DFT results

r2SCAN run on orthorhombic Ba₄Mn₂O₇ (barium manganese oxide) [Cmce] finished: largest atomic moment = 3.10 μB, magnetisation = 0.00 T, lead of parallel spins over the best other order = -34 meV per magnetic atom
r²SCAN+U run on trigonal CsNa₂Mo₃O₆ (cesium sodium molybdenum oxide) [P3̄m1] finished: largest atomic moment = 1.81 μB, magnetisation = 0.00 T, lead of parallel spins over the best other order = -48.9 meV per magnetic atom
r2SCAN run on Fe3Co4Ni8Ga [I4/mmm] finished: largest atomic moment = 3.04 μB, magnetisation = 1.34 T, size of the spin polarisation at Fermi level = 55 %, lead of parallel spins over the best other order = 76 meV per magnetic atom
r²SCAN+U run on rhombohedral MoF₃ (molybdenum fluoride) [R3̄c] finished: largest atomic moment = 1.75 μB, magnetisation = 0.00 T, lead of parallel spins over the best other order = -12 meV per magnetic atom [expt.: ordered moment = 3 μB (rhombohedral VF3 type, for Mo, approximate, neutron diffraction)]
r²SCAN+U run on KMnFeO4 [P21/m] (remark: the magnetic order is undecided) finished: largest atomic moment = 3.95 μB, magnetisation = 0.25 T, lead of parallel spins over the best other order = -32 meV per magnetic atom
r2SCAN run on trigonal Ti-W compound Ti₂W [P3̄m1] finished: largest atomic moment = 0.44 μB, magnetisation = 0.00 T, size of the spin polarisation at Fermi level = 0.00 %, lead of parallel spins over the best other order = -11 meV per magnetic atom
r2SCAN run on Nb15Si4N21 [P-6m2] finished: largest atomic moment = 0.09 μB, magnetisation = 0.02 T, size of the spin polarisation at Fermi level = 16 %
r²SCAN+U run on orthorhombic LaGdCuO₄ (lanthanum gadolinium copper oxide) [Pbcm] finished: largest atomic moment = 6.84 μB, magnetisation = 0.00 T, lead of parallel spins over the best other order = -92 meV per magnetic atom
HSEsol run on tetragonal CuNiO₂ (copper nickel oxide) [I4₁/amd] finished: largest atomic moment = 1.66 μB, magnetisation = 0.00 T, lead of parallel spins over the best other order = -97 meV per magnetic atom
PBEsol run on rhombohedral K₃Mn₂O₈ (potassium manganese oxide) [R3̄m] (remark: the magnetic order is undecided) finished: largest atomic moment = 0.34 μB, magnetisation = 0.06 T, size of the spin polarisation at Fermi level = 100 %, lead of parallel spins over the best other order = 4 meV per magnetic atom
HSE06 run on orthorhombic Mn₃GeO₈ [Pmmm] finished: largest atomic moment = 2.56 μB, magnetisation = 0.32 T, lead of parallel spins over the best other order = -18 meV per magnetic atom
SCAN run on rutile VO₂ finished: largest atomic moment = 0.88 μB, magnetisation = 0.40 T, size of the spin polarisation at Fermi level = 100 %, lead of parallel spins over the best other order = 16 meV per magnetic atom
r²SCAN+U run on tetragonal Ag₂MnO₃ (silver manganese oxide) [P4₁2₁2] finished: largest atomic moment = 2.84 μB, magnetisation = 0.45 T, lead of parallel spins over the best other order = 5 meV per magnetic atom
r2SCAN run on monoclinic SiO₂ [P2₁] finished: largest atomic moment = 1.73 μB, magnetisation = 0.30 T, lead of parallel spins over the best other order = 4 meV per magnetic atom
r²SCAN+U run on double perovskite Ba₂NiMoO₆ finished: largest atomic moment = 1.72 μB, magnetisation = 0.00 T, lead of parallel spins over the best other order = -14 meV per magnetic atom [expt.: ordered moment = 2.04 μB (for Ni, by neutron diffraction, on a powder)]
r²SCAN+rVV10 run on La3RuN5 [Pnma] finished: largest atomic moment = 0.59 μB, magnetisation = 0.00 T, lead of parallel spins over the best other order = -54.5 meV per magnetic atom
r²SCANh run on monoclinic RbMn₄O₈ (rubidium manganese oxide) [Cm] finished: largest atomic moment = 3.24 μB, magnetisation = 0.08 T
r2SCAN run on Co3PtH2 [R-3m] finished: largest atomic moment = 1.74 μB, magnetisation = 1.12 T, size of the spin polarisation at Fermi level = 53 %, lead of parallel spins over the best other order = 40 meV per magnetic atom
r²SCAN+U run on triclinic FeRh₁₅O₂₄ (iron rhodium oxide) [P1] finished: largest atomic moment = 3.88 μB, magnetisation = 0.00 T, lead of parallel spins over the best other order = -3 meV per magnetic atom
r²SCAN+U run on orthorhombic CrO₂ (chromium oxide) [Cmcm] finished: largest atomic moment = 2.39 μB, magnetisation = 0.00 T, lead of parallel spins over the best other order = -4 meV per magnetic atom [expt.: CrO2 (rutile, P42/mnm): saturation magnetisation = 0.647 T (293 K)]
r2SCAN run on rhombohedral BaGdO₃ (barium gadolinium oxide) [R3̄c] finished: largest atomic moment = 6.64 μB, magnetisation = 0.84 T, size of the spin polarisation at Fermi level = 100 %, lead of parallel spins over the best other order = 64 meV per magnetic atom
r2SCAN run on tetragonal GdYH₂O₂ [P4̄m2] finished: largest atomic moment = 6.86 μB, magnetisation = 0.00 T, lead of parallel spins over the best other order = -3 meV per magnetic atom
r²SCAN+U run on CuFe2PtO4 [R-3m] finished: largest atomic moment = 3.95 μB, magnetisation = 0.00 T, size of the spin polarisation at Fermi level = 0.00 %, lead of parallel spins over the best other order = -15 meV per magnetic atom
r²SCAN+U run on orthorhombic Bi₄Ni₂O₉ (bismuth nickel oxide) [Pna2₁] finished: largest atomic moment = 1.67 μB, magnetisation = 0.00 T, lead of parallel spins over the best other order = -41.7 meV per magnetic atom